NiCuNa2F6 (space group P21/c) by a study of an altermagnet's splitting in HSE06 (with r2SCAN+U's k-mesh correction) (remark: from a coarse k-mesh) => average altermagnetic spin splitting (HSE06) 0.027 eV
BeLiP (space group F-43m) by DFT-r2SCAN => volume per atom 12.9 Å³ per atom; vs lab value: BeLiP (P4/nmm): volume = 13.15 Å³/atom (diffraction)
ScCo3C (space group Pm-3m) by DFT-r2SCAN => net spin moment 0.64 μ_B/atom
OsScSrBaO6 (space group F-43m) by r2SCANh => volume per atom 13.1 Å³ per atom
V2RuO6 (space group P42/mnm), transition: Curie by r2SCAN+U fit to orders, mean field => mean-field Curie temperature from energy mapping 155 K
CaYFeH5 (space group Imm2) by DFT-HSE06 => calculated direct gap E_g^dir 1.12 eV
radium dibromide (RaBr2) (space group Fm-3m) by r2SCAN+rVV10 => ρ 5.31 g/cm^3, cohesive energy 4.03 eV per atom; vs lab value: RaBr2 (orthorhombic, Pnma): density = 5.79 g/cm³ (298 K)
RbCuFeF7 (space group P4mm) by DFT-r2SCAN => ΔH_f -2.35 eV per atom
NdLiSeS (space group R3m) by DFT-r2SCAN => volume per atom 23.6 Å³ per atom
Ni2PSe (space group P-6m2) by DFT-PBE => volume per atom 14.1 Å³ per atom
WRaO4 (space group P4/nbm), no spin by DFT-r2SCAN => ρ 7.28 g/cm^3, cohesive energy 6.25 eV per atom
CsNaWS4 (space group I-4) by DFT-HSE06 => calculated band gap 2.78 eV
MnCoIrGe (space group F-43m) by DFT-r2SCAN => net spin moment 1.25 μ_B/atom
HfLu2CaO6 (space group R3) by DFT-r2SCAN => ρ 8.25 g/cm^3, formation energy with respect to competing phases 48 meV per atom, cohesive energy 7.12 eV per atom
Tc2SrBaO6 (space group Fm-3m) by DFT-HSE06 => net spin moment 0.00 μ_B/atom
VFe2O5 (space group C2/c) by a test of r2SCAN+U's magnetic order (no splitting calculated) => average altermagnetic spin splitting (HSE06) 0.000 eV
RuWV2P4 (space group P21) by DFT-r2SCAN => ΔH_f -0.67 eV per atom
CaB6 (space group Pm-3m) by DFT-r2SCAN => volume per atom 10.1 Å³ per atom; vs lab value: volume = 10.17 Å³/atom (diffraction)
Co3Ru (space group P63/mmc) by DFT-r2SCAN => volume per atom 11.6 Å³ per atom
FeTiO3 (space group P-1), element: Fe by r2SCAN+U+V => mean U_LR (r2SCAN) 6.81 eV, mean linear-response V (metal–ligand, r2SCAN) 0.94 eV
titanium nitride fluoride (TiNF) (space group Imma) by r2SCAN+rVV10 => ρ 3.62 g/cm^3, formation energy with respect to competing phases 175 meV per atom, cohesive energy 5.93 eV per atom
Y2LuO4I (space group Cmc21) by DFT-HSE06 => ΔH_f -3.37 eV per atom
Cs2ZnMnF6 (space group P4/mmm) by DFT-r2SCAN => max. atomic moment 4.26 μB, net magnetization 0.00 T, energy change from FM to the most stable non-FM ordering -25 meV per magnetic atom
PtBa (space group P63/mmc) by DFT-PBE => ρ 8.89 g/cm^3, formation energy with respect to competing phases -58 meV per atom, cohesive energy 4.51 eV per atom, density of states at the Fermi energy 0.25 per eV per atom
OsUNaO6 (space group Pc) by r2SCAN+U => calculated band gap 0.79 eV
Ti3OS (space group Pnma), no spin by DFT-PBE => ρ 5.04 g/cm^3, cohesive energy 6.02 eV per atom, density of states at the Fermi energy 0.75 per eV per atom
niobium oxide tribromide (NbOBr3) (space group P-421m) by r2SCAN+rVV10 => ΔH_f -1.57 eV per atom; vs lab value: NbOBr3 (phase not stated): formation enthalpy = -179.3 kcal/mol (298 K)
As3SeS5I (space group P1) by r2SCAN+D4 => ΔH_f -0.05 eV per atom
V4LiOF7 (space group P4mm) by r2SCAN+U => ρ 3.98 g/cm^3, formation energy with respect to competing phases 203 meV per atom
Hf2NiPt (space group Amm2) by DFT-r2SCAN => ΔH_f -0.84 eV per atom
Ag2PdCl6 (space group P312) by DFT-HSE06 => calculated direct gap E_g^dir 1.03 eV
Ba2K2S3 (space group I213) by DFT-r2SCAN => ΔH_f -1.86 eV per atom